First-principles data

GFN1-xTB (tight binding) gives Ru (space group Fmm2) a mean atomic volume of 14.3 A^3/atom. Measurements on Ru (P63/mmc) find a volume of 13.57 Å³/atom (diffraction). DFT (r2SCAN) gives Pb$_4$SnTe$_5$ (space group Immm) (remark: without LO-TO splitting) a highest phonon wavenumber at q = 0 (without LO–TO splitting) of 115 cm⁻¹. HISS gives ZrSc$_3$Ag$_4$Ga$_4$ (space group C2/m) a computed band gap E$_g$ of 0.00 eV. hybrid DFT (HSE06) predicts that ordered Cd$_{0.75}$Hg$_{0.25}$Se (space group R3m) (on the lattice of Cd3HgS4) has a computed direct gap E$_g$,dir of 1.129 eV.